Calculations on ZrAuIn (11-20) in #186 (9.1 Å film) with PBEsol yield an E_vac − E_F of 4.53 eV. Calculations on the (110) surface of AgIn4 in I4/mmm (7.0 Å film) with r²SCAN yield a calculated bandgap of 0.00 eV. Calculations on a tin-for-antimony substitution (site 2 of 3) in SbS in #164 (1 in 24) with r2SCAN+D3(BJ) yield a calculated E_gap (HOMO-LUMO) of 0.000 eV. With r2SCAN+D3(BJ), we obtain for a sheet of Bi4Sb2SeTe8 in Cm (2 layers) a calculated bandgap of 0.76 eV. Calculations on Ti3FeIr2 in P4/mmm with PBEsol yield an atomic volume of 13.9 Å^3/atom. With r²SCAN, we obtain for an iron-for-silicon substitution (site 1 of 3) in SiO2 in #12 (1 in 12) a total spin moment m_s of the cell of 4 μB and a maximum atom-resolved spin moment of 3.096 μB. With PBEsol, we obtain for an aluminum-for-nickel substitution in TiNiP in #62 (1 in 8) a near-Fermi-level density of states (DOS, window half-width ≈ 0.4 eV) of 0.606 states/eV per atom. Calculations on a neutral V-on-Ga antisite (site 1 of 2) in V12Ga3Sn in Pmmm (32-atom cell) with PBEsol yield a near-Fermi-level density of states (DOS, window half-width ≈ 0.4 eV) of 1.288 states/eV per atom. With r2SCAN+SOC, we obtain for a neutral Pt vacancy (12-fold site) in CoPt4Ni3Si4 in Pm (24-atom cell, from the pure elements) (remark: doubtful: it includes the strain energy of another functional's geometry) a ΔE_f of 1.22 eV. Calculations on Tl2CO3 (001) in #12 (12.8 Å film) with HSE06 yield a calculated smallest direct gap of 4.326 eV. Calculations on ilmenite-type CaSnO3 with CAM-B3LYP yield a calculated largest spacing between adjacent energy levels near the Fermi level of 7.894 eV and a calculated E_gap (HOMO-LUMO) of 7.894 eV. As measured, it has a band gap of 4.4 eV (powder, optical absorption). With optB88-vdW, we obtain for MgSiPAs in #24 a calculated largest spacing between adjacent energy levels near the Fermi level of 1.331 eV and a calculated E_gap (HOMO-LUMO) of 1.331 eV. Calculations on the (100) surface of TaVO5 in P4/n (3.4 Å film) with PBEsol (remark: doubtful: the cell's symmetry or starting geometry may have kept it from a lower structure) yield a γ_surf of 1.60 J/m^2. Calculations on the (010) surface of SrScAgTe3 in P21/m (8.5 Å film) with PBEsol yield an ionization energy of 4.80 eV. With r2SCAN+D3(BJ), we obtain for a neutral missing tungsten atom in Nb6WAl in #200 (32-atom cell) a near-Fermi-level density of states (DOS, window half-width ≈ 0.4 eV) of 0.891 states/eV per atom. With HSE12s, we obtain for a slab cut parallel to the (010) plane of Ni5Si (about 11 Å thick, with Co for the outermost Ni) a calculated bandgap of 0.00 eV. Calculations on a free-standing 2D crystal of Hf3S2SeTe3 in #146 (4 layers) with HSEsol yield an ionization energy of 5.02 eV. With HSE06, we obtain for ScRh3B4 in #176 a near-Fermi-level density of states (DOS, window half-width ≈ 0.4 eV) of 0.129 states/eV per atom. Calculations on PbCd5Se6 in R3 with CAM-B3LYP yield a calculated largest spacing between adjacent energy levels near the Fermi level of 3.759 eV and a calculated E_gap (HOMO-LUMO) of 3.759 eV. With PET-OMat-S+D3(BJ) (machine-learned potential), we obtain for a zirconium-for-lanthanum substitution in LaCuO3 in #40 (1 in 8) a ΔE_sub of -0.80 eV. Calculations on ordered In0.5Ga0.5AlBSb3 in #1 with WC yield a calculated bandgap of 0.00 eV. Calculations on Sc5Ru4Rh in P4/mmm with r2SCAN+SOC yield a near-Fermi-level density of states (DOS, window half-width ≈ 0.4 eV) of 0.727 states/eV per atom. With MACE-MPA-0 (machine-learned potential), we obtain for V4SO7 in #8 (far pair) a pair association energy (negative favors association) of -0.584 eV. With OFR2, we obtain for a neutral missing scandium atom (6-fold site) in MgSc4C2S in #187 (32-atom cell) a near-Fermi-level density of states (DOS, window half-width ≈ 0.4 eV) of 0.372 states/eV per atom. With r2SCAN+D3(BJ), we obtain for ordered Al0.125In0.625Ga0.25Te0.5Se0.5 in #6 an atomic volume of 30.7 Å^3/atom. With r²SCAN, we obtain for Ti3Sb in #221 (remark: doubtful: it includes the strain energy of another functional's geometry) a ΔH_f of -0.39 eV/atom. Calculations on P substituting for As (site 2 of 2) in Cs2Mo3As3 in P-6m2 (1 in 12) with HSE12s yield a near-Fermi-level density of states (DOS, window half-width ≈ 0.4 eV) of 0.341 states/eV per atom. With HSE06, we obtain for MgHf2C in #166 a near-Fermi-level density of states (DOS, window half-width ≈ 0.4 eV) of 0.345 states/eV per atom. With LDA, we obtain for the (110) surface of Sr4Mg3 in I4/mmm (8.6 Å film) a near-Fermi-level density of states (DOS, window half-width ≈ 0.2 eV) of 0.855 states/eV per atom. Calculations on CoNiZnGe (110) in #216 (6.0 Å film) with r²SCAN yield an average nearest-neighbor distance ⟨d_NN⟩ of 2.447 angstrom, a z_max − z_min of the slab's atomic positions of 4.484 angstrom and a minimum distance between any two atoms of 2.392 angstrom. Calculations on La2Sc2BiSb in #107 with r²SCAN yield an incompressibility of 63 GPa. Calculations on TiCu2 (010) in #63 (9.0 Å film) with HSE06 yield a near-Fermi-level density of states (DOS, window half-width ≈ 0.4 eV) of 0.432 states/eV per atom.